Calculated properties

Formula; Symmetry; System; Functional; Result; measured
scheelite-type calcium molybdate; -; (001) biaxial strain, ε = +1%; HSE06@PBE; calculated minimum direct band gap 5.222 eV; unstrained CaMoO4 (tetragonal scheelite, I41/a): band gap = 4.5 eV (single crystal, optical absorption)
monoclinic Li2CuSbS4; Pc; -; hybrid DFT (HSE06); "calculated minimum direct band gap 2.153 eV; median of the optical transition energies 6.664 eV"; -
CuAu-ordered Ga2PAs; -; (001) biaxial strain, ε = +1%; HSE06@PBE; calculated minimum direct band gap 1.773 eV; GaP0.5As0.5 (alloy, F-43m): smallest direct gap = 2.04 eV (polycrystal, 1e+17 carriers per cm³, 300 K, electroreflectance)
ZrSnS2Se2; P3m1; +2.4% biaxial strain in the (0001) plane, other dimensions held; DFT (LDA); calculated minimum direct band gap 1.121 eV; -
rhombohedral zinc hexafluorostannate (ZnSnF6); R-3; -; DFT (LDA); calculated minimum direct band gap 3.576 eV; -
C12H12S4; P21/c; at 1 GPa; r2SCANh; calculated minimum direct band gap 2.125 eV; -
monoclinic AlGa3Te3Se; Cm; (001) biaxial strain, ε = +1%; PBE0; calculated minimum direct band gap 1.933 eV; -
orthorhombic K4Cu2PSb; Amm2; -; GW (G0W0@r2SCAN); calculated minimum direct band gap 2.030 eV; -
trigonal InGa2Al3N6; P3m1; -; GW (G0W0@PBE); calculated minimum direct band gap 2.326 eV; -
tetragonal Cs3Na2Cl3IBr; I-4m2; cell parameters taken from Cs3Ag2Cl3IBr; B1WC; calculated minimum direct band gap 4.690 eV; -
AgInSiSe4; I-4; -; DFT-PBEsol; calculated minimum direct band gap 1.135 eV; -
trigonal LiPbCoH6; P3m1; -; hybrid DFT (HSE06); calculated minimum direct band gap 3.235 eV; -